- ScC2 (C2/c, No. 15): r²SCAN+SOC density of states within about 0.2 eV of the Fermi level 0.253 states/eV per atom
- Sn2TiPbO6 (P4mm): MACE-MPA-0 (machine-learned potential) (remark: doubtful: it relaxed to a cell whose proportions differ from the given one's by over 8%) lowest optical phonon at the zone centre (negative if imaginary) -62.81 cm⁻¹
- CsHg2TlTe4 (I222, No. 23): PBEsol lowest optical phonon at the zone centre (negative if imaginary) 14.16 cm⁻¹
- La3Ga5SnO14 (P321), -3% biaxial strain in the (0001) plane, other dimensions held: PBEsol (remark: doubtful) hole mass (harmonic mean over directions) 3.372 m_e
- body-centered cubic Pd: LDA density of states within about 0.2 eV of the Fermi level 1.181 states/eV per atom, mean Fermi velocity 5.168 10⁵ m/s
- Tl2LiAgBr2Cl2 (Pmm2, No. 25), in the unit cell of Cs2LiAgBr2Cl2: WC calculated band gap 1.86 eV
- Fe14CoGa (Cmmm, No. 65): PBEsol volume 11.1 Å³/atom
- HfSn4Se10 (P-3m1, No. 164), under biaxial strain of +1% in the (0001) plane, other dimensions fixed: r²SCAN+rVV10 calculated band gap 0.81 eV
- Zr2SiC (P63/mmc, No. 194): PET-OMAD-S (machine-learned potential) volume 15.8 Å³/atom
- IrAg6 (I4/mmm): r2SCAN (remark: doubtful: it includes the strain energy of another functional's geometry) formation energy 0.18 eV/atom
- NiFe3O6 (Cmmm): PBEsol (remark: not the ground state; doubtful) formation energy -1.13 eV/atom
- TaFeTe2 (P3m1, No. 156), 120° spiral magnetic order: LDA magnetic moment 0.00 μB/atom
- Ga3Al2N4Sb (Cm, No. 8): PBEsol lattice constant a 11.12 Å, lattice constant b 3.227 Å, lattice constant c 8.463 Å, density 5.522 g/cm³, mean distance to the nearest neighbour 2.010 Å, β of the conventional cell 119.2 °
- Sn2Cd2Se3Te (C2/m, No. 12), at 0.5 gigapascals: r2SCAN lattice constant a 13.86 Å, lattice constant b 4.235 Å, lattice constant c 7.252 Å, density 6.562 g/cm³, mean distance to the nearest neighbour 2.870 Å, shortest distance from Te to its first shell of neighbours 3.023 Å
- cubic perovskite SrFeO3 (Pm-3m, No. 221), parallel spins: PBEsol magnetic moment 0.66 μB/atom [lab value: SrFeO3 (Pm-3m): saturation moment per atom = 0.7 μB (in a saturating field, 4 K, pulsed-field magnetization along [111])]
- Lu6In2N (Fm-3m, No. 225): vdW-DF-cx volume 22.5 Å³/atom
- Ca2VO4 (I4/mmm, No. 139), in the unit cell of Sr2VO4: r2SCAN density of states within about 0.2 eV of the Fermi level 0.265 states/eV per atom, spin polarisation near the Fermi level 99.28 %, largest spin moment on one atom 1.011 μB
- NbPtAg3Pd (Pm, No. 6), Amm2-type ordering: r2SCAN density of states within about 0.4 eV of the Fermi level 0.544 states/eV per atom, energy relative to the Pm order -5.361 meV/atom
- Sn2HgZnS4 (R3m): MACE-MPA-0 (machine-learned potential) volume 28.4 Å³/atom
- Ti4Si3Ge (P2/m, No. 10), ε_[100] = +1.5%, uniaxial: r2SCAN longest distance from Ge to its first shell of neighbours 3.010 Å, mean transverse strain -0.365 %
- Na3LiSe4 (Amm2, No. 38): vdW-DF3-opt2 hole mass (harmonic mean over directions) 1.907 m_e
- Sr2Ge3O8 (C2/m, No. 12): LDA electron effective mass 0.35 m_e
- Ta2NbN3 (P-6, No. 174): PET-OMat-S (machine-learned potential) elastic constant C44 189.8 GPa, Poisson's ratio (Hill average) 0.255, longitudinal speed of sound in a polycrystal 6.710 km/s, transverse speed of sound in a polycrystal 3.847 km/s, elastic Debye temperature 561.3 K
- NbAl6 (C2/m, No. 12): HSE06 calculated band gap 0.00 eV